Calculated properties

Sr<sub>2</sub>LaFeO<sub>6</sub> in Fm-3m
functional: DFT-HSE06
remark: not the ground state; without LO-TO splitting
highest optical phonon frequency at Γ: 753 1/cm

ordered Zn<sub>0.5</sub>Hg<sub>0.5</sub>Sn<sub>0.5</sub>Ge<sub>0.5</sub>P<sub>2</sub> in I-4
functional: DFT-PBEsol
volume: 22.2 Å3/atom

L21 TiCo<sub>2</sub>Ga
functional: r2SCAN+SOC
net magnetization: 0.26 μB/atom
measured: saturation moment per atom 0.1875 μB

La2PtAu in R-3m
functional: OFR2
enthalpy of formation: -0.99 eV per atom

CsRbCaI<sub>4</sub> in I4mm
functional: rSCAN
orientationally averaged effective hole mass (harmonic average): 1.686 m₀

BaAg2 in P6/mmm
functional: mBEEF
near-Fermi-level density of states (DOS, window half-width ≈ 0.2 eV): 0.379 states/eV per atom
Fermi velocity averaged over the Fermi surface: 6.336 10⁵ m/s

ordered CaSe<sub>0.25</sub>Te<sub>0.75</sub> in Cmmm
functional: TASK
calculated VBM–CBM gap: 2.78 eV

D022 VNi<sub>3</sub>, under uniaxial strain of -0.8% in the [001] direction
functional: DFT-PBEsol
frequency of the lowest Γ-point optical mode (negative values denote imaginary frequencies): 216.4 1/cm

Mo<sub>3</sub>Rh<sub>2</sub>Ni in P-6m2
functional: vdW-DF-cx
remark: doubtful: it includes the strain energy of another functional's geometry
enthalpy of formation: -0.03 eV per atom

Ba<sub>3</sub>Sc<sub>2</sub>ZrO<sub>9</sub> in P-3m1, +4.5% biaxial (11-20) strain at constant perpendicular cell length
functional: DFT-HSE06
near-Fermi-level density of states (DOS, window half-width ≈ 0.4 eV): 0.607 states/eV per atom
E<sub>strain</sub>: 52.12 meV/atom
mean in-plane stress σ<sub>∥</sub> (positive = tensile): 11.31 GPa

CuAlSTe in Cc, +2% equibiaxial strain in (001)
functional: DFT-PBEsol
remark: doubtful
mean high-frequency relative permittivity: 8.848
isotropically averaged refractive index n(λ → ∞): 2.975

Cu<sub>2</sub>FeCl<sub>4</sub> in I-42m
functional: MACE-MPA-0 (machine-learned potential)
compression modulus: 17 GPa

ScSnIO6 in P312
functional: HISS
remark: without LO-TO splitting
highest optical phonon frequency at Γ: 747 1/cm

AgCdSn in I4mm
functional: WC
calculated VBM–CBM gap: 0.00 eV

MgMo2O4 in Fd-3m, at 3 GPa
functional: DFT-HSE06
volume: 10.7 Å3/atom

MnZnSe<sub>2</sub> in R-3m
functional: MACE-MPA-0 (machine-learned potential)
remark: not the ground state
Voigt–Reuss–Hill shear modulus: 28.03 GPa
E<sub>Hill</sub>: 74.33 GPa
elastic modulus C<sub>11</sub>: 109.8 GPa
elastic modulus C<sub>12</sub>: 50.33 GPa
elastic modulus C<sub>13</sub>: 50.49 GPa
elastic modulus C<sub>33</sub>: 118.4 GPa